Calculated properties

Crystal & Space group & Case & Method & Remark & Result & measured \\
\hline
Ag1 C2 Zn1 Zr1 & I-4m2 & pressurized to 1.5 GPa & PBE & - & cell length a 4.037 angstrom; lattice constant c 11.56 angstrom; calculated density 5.084 g/cc; average nearest-neighbor distance ⟨dNN⟩ 2.117 angstrom; shortest Zn–neighbor distance in the first coordination shell 2.176 angstrom; longest Zn–neighbour distance in the first coordination sphere 2.176 angstrom & - \\
Fe1 Sb1 Te4 & P2/m & - & rev-vdW-DF2 & - & cell length a 5.527 angstrom; cell length b 3.936 angstrom; lattice constant c 7.368 angstrom; calculated density 7.146 g/cc; average nearest-neighbor distance ⟨dNN⟩ 2.651 angstrom; lattice angle β of the conventional cell 94.18 ° & - \\
Sr₂RhO₄ (distrontium rhodate) & I4/mmm & pressurized to 9 GPa & PBE & - & cell length a 3.849 angstrom; lattice constant c 12.47 angstrom; calculated density 6.153 g/cc; average nearest-neighbor distance ⟨dNN⟩ 2.085 angstrom; shortest Rh–neighbor distance in the first coordination shell 1.924 angstrom; longest Rh–neighbour distance in the first coordination sphere 2.040 angstrom & Sr2RhO4 (K2MgF4 type, I4/mmm) at ambient pressure: a = 3.85, c = 12.9 Å \\
Ru2CoNiAl4 & R-3m & +3.6% uniaxial strain along [0001] & PBE & - & cell length a 4.124 angstrom; lattice constant c 21.08 angstrom; calculated density 6.859 g/cc; average nearest-neighbor distance ⟨dNN⟩ 2.525 angstrom; shortest Co–neighbor distance in the first coordination shell 2.521 angstrom; longest Co–neighbour distance in the first coordination sphere 2.617 angstrom & - \\
Ge2SbAlTe5 & P3m1 & +2% biaxial strain in the (0001) plane & rev-vdW-DF2 & - & cell length a 4.267 angstrom; lattice constant c 16.51 angstrom; calculated density 5.945 g/cc; average nearest-neighbor distance ⟨dNN⟩ 2.929 angstrom; shortest Te–neighbor distance in the first coordination shell 2.818 angstrom; longest Te–neighbour distance in the first coordination sphere 3.250 angstrom & - \\
C5 Cu3 Fe9 & P-62m & - & PBE & - & cell length a 8.358 angstrom; lattice constant c 2.606 angstrom & - \\
Ba₂FeNbO₆ (barium iron niobate) & P4/mmm & uniaxially strained by +3.6% along [001] & r²SCAN & not the ground state & cell length a 4.002 angstrom; lattice constant c 8.566 angstrom; calculated density 6.286 g/cc; average nearest-neighbor distance ⟨dNN⟩ 2.156 angstrom; shortest Nb–neighbor distance in the first coordination shell 1.982 angstrom; longest Nb–neighbour distance in the first coordination sphere 2.001 angstrom & - \\
Eu1 Se1 Sr1 Te1 & R3m & uniaxially strained by -4.5% along [0001] & PBE & - & cell length a 4.592 angstrom; lattice constant c 21.33 angstrom; calculated density 5.708 g/cc; average nearest-neighbor distance ⟨dNN⟩ 3.147 angstrom; shortest Sr–neighbor distance in the first coordination shell 3.156 angstrom; longest Sr–neighbour distance in the first coordination sphere 3.285 angstrom & - \\
1T-SnSSe & - & +2.4% (0001) biaxial strain & PBE+D3(BJ) & - & cell length a 3.845 angstrom; lattice constant c 5.750 angstrom; calculated density 5.183 g/cc; average nearest-neighbor distance ⟨dNN⟩ 2.669 angstrom; shortest Sn–neighbor distance in the first coordination shell 2.643 angstrom; longest Sn–neighbour distance in the first coordination sphere 2.722 angstrom & - \\
Ir1 Si4 Ti1 & R-3m & pressurized to 2 GPa & PBEsol & - & cell length a 3.689 angstrom; lattice constant c 23.46 angstrom; calculated density 6.352 g/cc; average nearest-neighbor distance ⟨dNN⟩ 2.473 angstrom; average distance from the Ti site to its 8 nearest neighbors 2.608 angstrom & - \\
Ga2 In2 P3 Sb1 & Amm2 & +2% (010) biaxial strain & PBEsol & - & cell length a 4.167 angstrom; cell length b 8.162 angstrom; lattice constant c 11.95 angstrom; calculated density 4.769 g/cc; average nearest-neighbor distance ⟨dNN⟩ 2.483 angstrom; shortest P–neighbor distance in the first coordination shell 2.407 angstrom & - \\
Ag5 I2 P1 S4 & Amm2 & +1% (001) biaxial strain & PBEsol & - & cell length a 7.509 angstrom; cell length b 11.32 angstrom; lattice constant c 6.506 angstrom; calculated density 5.720 g/cc; average nearest-neighbor distance ⟨dNN⟩ 2.372 angstrom; shortest I–neighbor distance in the first coordination shell 2.815 angstrom & - \\
Ge1 S2 Si1 Zr2 & P-4m2 & -1.6% (001) biaxial strain & PBEsol & - & cell length a 3.503 angstrom; lattice constant c 8.070 angstrom; calculated density 5.823 g/cc; average nearest-neighbor distance ⟨dNN⟩ 2.577 angstrom; shortest Ge–neighbor distance in the first coordination shell 2.477 angstrom; longest Ge–neighbour distance in the first coordination sphere 2.810 angstrom & - \\
Ag & C2/m & -2.4% biaxial strain in the (001) plane & PBE & - & cell length a 4.014 angstrom; cell length b 4.069 angstrom; lattice constant c 2.921 angstrom; calculated density 10.24 g/cc; average nearest-neighbor distance ⟨dNN⟩ 2.858 angstrom; shortest Ag–neighbor distance in the first coordination shell 2.858 angstrom & unstrained Ag (Fm-3m): density = 10.5 g/cm³ (pure) \\
WS₂ (tungsten disulfide) & P6₃/mmc & +2.4% (0001) biaxial strain & PBE+D3(BJ) & - & cell length a 3.229 angstrom; lattice constant c 12.03 angstrom; calculated density 7.581 g/cc; average nearest-neighbor distance ⟨dNN⟩ 2.424 angstrom; shortest W–neighbor distance in the first coordination shell 2.424 angstrom; longest W–neighbour distance in the first coordination sphere 2.424 angstrom & unstrained WS2 (hexagonal, P63/mmc): a = 3.155, c = 12.35 Å; unstrained WS2 (tungstenite, hexagonal, P63/mmc): density = 7.5 g/cm³ (283 K) \\
Al8NAs4Sb3 & P3m1 & at 0.5 GPa & PBEsol & - & cell length a 4.024 angstrom; lattice constant c 26.59 angstrom; calculated density 3.984 g/cc; average nearest-neighbor distance ⟨dNN⟩ 2.406 angstrom; shortest Al–neighbor distance in the first coordination shell 1.854 angstrom; longest Al–neighbour distance in the first coordination sphere 2.669 angstrom & - \\
Ba1 O6 Ru2 Sr1 & P4/mmm & - & PBE & - & cell length a 4.006 angstrom; lattice constant c 8.007 angstrom; calculated density 6.759 g/cc; average nearest-neighbor distance ⟨dNN⟩ 2.158 angstrom; shortest O–neighbor distance in the first coordination shell 1.978 angstrom; longest O–neighbour distance in the first coordination sphere 2.026 angstrom & - \\
8H-SiC & P63mc & -1.6% uniaxial strain along [1-100] & PBE & - & cell length a 3.061 angstrom; lattice constant c 20.27 angstrom; calculated density 3.208 g/cc; average nearest-neighbor distance ⟨dNN⟩ 1.879 angstrom; shortest C–neighbor distance in the first coordination shell 1.878 angstrom; longest C–neighbour distance in the first coordination sphere 1.901 angstrom & unstrained SiC (8H, P63mc): a = 3.078, c = 20.108 Å; unstrained SiC (phase not stated): density = 3180 kg/m³ \\
Fe1 Ni3 & Pmmn & +3% (001) biaxial strain & PBE & - & cell length a 4.180 angstrom; cell length b 5.177 angstrom; lattice constant c 4.251 angstrom; calculated density 8.373 g/cc; average nearest-neighbor distance ⟨dNN⟩ 2.481 angstrom; shortest Ni–neighbor distance in the first coordination shell 2.481 angstrom & - \\
orthorhombic-II hafnium oxide & - & -1% (010) biaxial strain & PBE & - & cell length a 5.498 angstrom; cell length b 3.361 angstrom; lattice constant c 6.439 angstrom; calculated density 11.75 g/cc; average nearest-neighbor distance ⟨dNN⟩ 2.129 angstrom; shortest Hf–neighbor distance in the first coordination shell 2.128 angstrom & unstrained HfO2 (tetragonal, P42/nmc): density = 10010 kg/m³ \\
wurtzite CdSe & P63mc & +2.4% biaxial strain in the (0001) plane & PBE & - & cell length a 4.493 angstrom; lattice constant c 7.018 angstrom; calculated density 5.181 g/cc; average nearest-neighbor distance ⟨dNN⟩ 2.698 angstrom; shortest Cd–neighbor distance in the first coordination shell 2.698 angstrom; longest Cd–neighbour distance in the first coordination sphere 2.718 angstrom & unstrained CdSe (P63mc): a = 6.05 Å; unstrained CdSe (cadmoselite, wurtzite type, P63mc): density = 5.66 g/cm³ (X-ray density) \\
P2 Ru2 Y1 & I4/mmm & uniaxially strained by -1% along [001] & r²SCAN & - & cell length a 4.040 angstrom; lattice constant c 9.475 angstrom; calculated density 7.581 g/cc; average nearest-neighbor distance ⟨dNN⟩ 2.490 angstrom; shortest Ru–neighbor distance in the first coordination shell 2.339 angstrom; longest Ru–neighbour distance in the first coordination sphere 2.339 angstrom & - \\
As1 P1 Se2 Te1 & - & sheet & PBE & - & cell length a 3.786 angstrom; cell length b 9.914 angstrom; average nearest-neighbor distance ⟨dNN⟩ 2.509 angstrom; vertical height h between the lowest and highest atoms 5.562 angstrom; shortest Te–neighbor distance in the first coordination shell 2.643 angstrom; longest Te–neighbour distance in the first coordination sphere 2.802 angstrom & - \\
HfRhGe & P-62m & +2.25% biaxial strain in the (0001) plane & r²SCAN & - & cell length a 6.719 angstrom; lattice constant c 3.803 angstrom; calculated density 11.86 g/cc; average nearest-neighbor distance ⟨dNN⟩ 2.621 angstrom; shortest Ge–neighbor distance in the first coordination shell 2.540 angstrom; longest Ge–neighbour distance in the first coordination sphere 2.829 angstrom & unstrained HfRhGe (P-62m): a = 6.591, c = 3.882 Å (X-ray powder diffraction) \\